Calculated properties

Compound, Symmetry, Case, Functional, Remark, Atomic volume [Å³ per atom], measured
KNiSnO4, Pnma, -, PBE+U, -, 16.0, -
Ti2NbCo4Al5, Pm, (100) plane strained biaxially by -0.75%, MACE-MPA-0 (machine-learned potential), -, 13.6, -
PdPt5Ge3, Amm2, at 4 GPa, PET-MAD-S 1.6 (machine-learned potential), -, 15.2, -
Ag2H6SeSO10, P1, -, DFT (PBEsol), -, 11.5, -
Na2La2Sb2O, Imm2, -, DFT (PBE), -, 27.5, -
InSc2AlN4, P-4m2, (001) plane strained biaxially by -0.75%, PET-MAD-S 1.6+D3(BJ) (machine-learned potential), -, 13.5, -
H4CuO2Cl2, C2/m, -, PET-OMat-S (machine-learned potential), not the ground state, 13.6, H4CuO2Cl2 (Pmna): volume 12.57 Å³/atom (diffraction)
WMo2N3, C2/m, -, SevenNet-0 (machine-learned potential), -, 10.3, -
TlTaS3, Pnma, +2.25% uniaxial strain along [100], r2SCAN meta-GGA, -, 23.9, unstrained TlTaS3 (Pnma): volume 22.97 Å³/atom (diffraction)
Sc3GaN4, R-3m, -, DFT (PBE), -, 11.0, -
CdCl2-type NiCl2, R-3m, at 3 GPa, rev-vdW-DF2, -, 18.0, NiCl2 (R-3m) at ambient pressure: volume 20.31 Å³/atom (diffraction)
Hg2MgZn3Se6, Cc, -, PET-MAD-S 1.6 (machine-learned potential), -, 25.4, -